{"compound": "cuprite-type silver oxide", "system": "(001) in-plane biaxial strain of -1%", "method": "SCAN", "average volume per atom [Å³/atom]": 18, "experiment": "unstrained Ag2O (Pn-3m): volume 17.50 Å³/atom (diffraction)"}
{"compound": "orthorhombic calcium bromide", "system": "(100) in-plane biaxial strain of +2.4%", "method": "PBE+D3(BJ)", "average volume per atom [Å³/atom]": 33, "experiment": "unstrained CaBr2 (Pnnm): volume 32.74 Å³/atom (diffraction)"}
{"compound": "Cd3SeTe2", "space_group": "P3m1", "method": "DFT-PBE", "average volume per atom [Å³/atom]": 34}
{"compound": "Cd2VO4", "space_group": "I4/mmm", "method": "CHGNet 0.3.0 (machine-learned potential)", "remark": "doubtful: it relaxed to a cell whose proportions differ from the given one's by over 8%", "average volume per atom [Å³/atom]": 13}
{"compound": "lutetium chromium cobalt boride (LuCr2Co2B)", "space_group": "Cmm2", "method": "DFT-PBE", "average volume per atom [Å³/atom]": 12}
{"compound": "ZrSn3Se6Te2", "space_group": "Pm", "method": "r²SCAN+rVV10", "average volume per atom [Å³/atom]": 28}
{"compound": "α-tin", "system": "at a pressure of 6 GPa", "method": "DFT-r2SCAN", "average volume per atom [Å³/atom]": 32, "experiment": "Sn (Fd-3m) at ambient pressure: volume 34.19 Å³/atom (diffraction)"}
{"compound": "Ba3ZrPb2O9", "space_group": "P4/mmm", "method": "DFT-PBE", "average volume per atom [Å³/atom]": 16}
{"compound": "MgSn5O6", "space_group": "Cm", "system": "at 9 GPa", "method": "SevenNet-l3i5+D3(BJ) (machine-learned potential)", "average volume per atom [Å³/atom]": 14}
{"compound": "Pt2Pd2GeSi3", "space_group": "Pm", "system": "-1% biaxial strain in the (001) plane", "method": "PET-OMAD-S (machine-learned potential)", "average volume per atom [Å³/atom]": 15}
{"compound": "NbSSe", "space_group": "P-3m1", "method": "PBE+D3(BJ)", "average volume per atom [Å³/atom]": 20}
{"compound": "cobalt aluminate", "space_group": "Fd-3m", "method": "MACE-MPA-0 (machine-learned potential)", "average volume per atom [Å³/atom]": 10}
{"compound": "palladium platinum aluminum germanide (Pd3PtAl3Ge)", "space_group": "R3", "system": "(0001) in-plane biaxial strain of +0.8%", "method": "PET-OMAD-S (machine-learned potential)", "average volume per atom [Å³/atom]": 15}
{"compound": "SnGe2SeTe2", "space_group": "P3m1", "method": "PET-OMAD-S (machine-learned potential)", "average volume per atom [Å³/atom]": 26}
{"compound": "scandium lead niobium oxide (ScPb2NbO6)", "space_group": "Pmm2", "method": "TPSS", "average volume per atom [Å³/atom]": 14}
{"compound": "TiMoN2", "space_group": "Pmm2", "method": "DFT (LDA)", "average volume per atom [Å³/atom]": 9}
{"compound": "quartz (silica)", "space_group": "P3_221", "system": "at a pressure of 16 GPa", "method": "Vashishta (force field)", "average volume per atom [Å³/atom]": 9, "experiment": "SiO2 (P3121) at ambient pressure: volume 12.56 Å³/atom (diffraction)"}
{"compound": "GaB4N3As2", "space_group": "Cm", "method": "PET-OMAD-S+D3(BJ) (machine-learned potential)", "average volume per atom [Å³/atom]": 13}
{"compound": "intermetallic Fe3Cu5", "space_group": "P4mm", "method": "MACE-MPA-0 (machine-learned potential)", "average volume per atom [Å³/atom]": 12}
{"compound": "TiNb7", "space_group": "P2/m", "method": "DFT-PBE", "average volume per atom [Å³/atom]": 18}
{"compound": "AlB3N2P2", "space_group": "P3m1", "method": "rev-vdW-DF2", "average volume per atom [Å³/atom]": 14}
{"compound": "Ni2CoPtGe2Si2", "space_group": "Pm", "system": "(010) in-plane biaxial strain of -1%", "method": "PET-OMat-S (machine-learned potential)", "average volume per atom [Å³/atom]": 14}
{"compound": "sodium lithium vanadium oxide (NaLiV2O6)", "space_group": "C2/c", "system": "(001) in-plane biaxial strain of +2%", "method": "PET-OMat-S (machine-learned potential)", "average volume per atom [Å³/atom]": 15, "experiment": "unstrained NaLiV2O6 (C2/c): volume 13.27 Å³/atom (diffraction)"}
{"compound": "intermetallic LaSr4", "space_group": "R-3m", "method": "DFT-PBEsol", "average volume per atom [Å³/atom]": 47}
{"compound": "CSi3", "space_group": "P-4m2", "method": "DFT-PBEsol", "average volume per atom [Å³/atom]": 15}
{"compound": "body-centered cubic molybdenum", "method": "DFT-r2SCAN", "average volume per atom [Å³/atom]": 16, "experiment": "volume 15.58 Å³/atom (diffraction)"}
{"compound": "TaCu3As2I2", "space_group": "Cmm2", "system": "at a pressure of 1.5 GPa", "method": "DFT-PBEsol", "average volume per atom [Å³/atom]": 23}
{"compound": "Sr2PtO2S2", "space_group": "Imm2", "system": "at 6 GPa", "method": "DFT-PBE", "average volume per atom [Å³/atom]": 18}
{"compound": "TaHfS2Se2", "space_group": "P3m1", "method": "PBE+D3(BJ)", "average volume per atom [Å³/atom]": 21}
{"compound": "intermetallic La2FeNiGa4", "space_group": "Amm2", "system": "(001) in-plane biaxial strain of +2.4%", "method": "PET-OMat-S (machine-learned potential)", "average volume per atom [Å³/atom]": 21}
{"compound": "GeTiO4", "space_group": "Cmmm", "method": "DFT-PBE", "average volume per atom [Å³/atom]": 10}
{"compound": "SnReS4", "space_group": "P-6m2", "method": "DFT (LDA)", "average volume per atom [Å³/atom]": 19}